Simulation summary

| compound | symmetry | system | theory | result | measured |
|---|---|---|---|---|---|
| monoclinic CsSnF₂Br | Cm | uniaxial [010] strain of -1.5% | DD-PBE0 | calculated E_g^dir 5.076 eV | - |
| orthorhombic La₂Rh₂Sb | Immm | - | PBEsol | polycrystalline longitudinal sound velocity 3.927 km s⁻¹; v_t (polycrystal) 1.697 km s⁻¹; Debye temperature from elastic constants 202.2 K | - |
| monoclinic CsRbCu₂BrCl₃ | Cm | - | PET-MAD-S 1.6 (machine-learned potential) | min. optical phonon freq. at Γ (imag. as negative) 32.27 cm^-1 | - |
| monoclinic Ta₃W | P2/m | - | CHGNet 0.3.0 (machine-learned potential) | average volume per atom 17.7 A^3/atom | - |
| orthorhombic Ca₄TeSeF₄ | Cmmm | - | r2SCAN+D3(BJ) | m_h* (harmonic average over directions) 0.604 m_0; maximum phonon frequency at Γ (simulation cell) 382.6 cm^-1; energy of mixing ΔE_mix (reference states: Ca₂TeF₂ and Ca₂SeF₂, both in space group I4/mmm) 9.653 meV/atom | - |
| cubic Rh₃Sn | Pm-3m | - | rev-vdW-DF2 | bulk elastic modulus 214 GPa | - |
| Na2La2SSe3 | P3m1 | - | evGW0@r2SCAN | calculated E_g^dir 3.709 eV | - |
| tetragonal Zn₂SiO₄ (zinc orthosilicate) | I-42d | - | LDA | average volume per atom 10.8 A^3/atom | Zn2SiO4 (R-3): volume = 12.42 Å³/atom (diffraction) |